First-principles data

When HfTi2Pt4Sb4 in Aem2 is calculated with PBEsol (remark: doubtful: it relaxed to a cell whose proportions differ from the given one's by over 8%), the formation energy is -0.79 eV per atom. We ran AM05 on Hf4Zr4Mo3WIr4 in P-43m (+3% biaxial strain in the (001) plane) and found that its density of states within about 0.4 eV of the Fermi level is 0.860 states/eV per atom. When Sc6MnAs2 in P-62m is calculated with HSE06 (remark: doubtful: it includes the strain energy of another functional's geometry), the formation energy is -0.57 eV per atom. When A15 Ta3Au is calculated with r2SCAN, the Poisson's ratio (Hill average) is 0.337, the longitudinal speed of sound in a polycrystal is 4.312 km/s, the transverse speed of sound in a polycrystal is 2.139 km/s and the elastic Debye temperature is 274.1 K. We ran SevenNet-0 (machine-learned potential) on Ti5VAg8 in Cmmm (+2.4% biaxial strain in the (001) plane, other dimensions held) (remark: not the ground state) and found that its energy relative to the unstrained cell is 13.80 meV/atom and its mean in-plane stress, positive in tension is 4.970 GPa. We ran LDA on manganese aluminum (MnAl) in P4/mmm and found that its volume is 12.3 Å³ per atom. We ran PBEsol on YCo3Ni2 in P6/mmm (spins parallel) and found that its lattice constant a is 4.780 Å, its lattice constant c is 3.958 Å, its density is 8.122 g/cm³ and its mean distance to the nearest neighbour is 2.459 Å. When GaBiSe2Te in P3m1 is calculated with r²SCAN+D3(BJ), the density of states within about 0.2 eV of the Fermi level is 0.052 states/eV per atom. When NbCd3 in Pm-3m is calculated with r2SCAN, the volume is 19.6 Å³ per atom. Measurements on NbCd3 (Pm-3m) find a volume of 18.72 Å³/atom (diffraction). When Ni9BiSb2O3 in P-3m1 (+1.2% shear strain between [0001] and [1-100]) is calculated with BEEF-vdW, the density of states within about 0.4 eV of the Fermi level is 0.730 states/eV per atom. We ran HSE06+D3(BJ) on C7H4Br2Se in P21/m and found that its volume is 14.2 Å³ per atom. When In2Al3NSb4 in R3m is calculated with SOGGA, the formation energy is 0.13 eV per atom.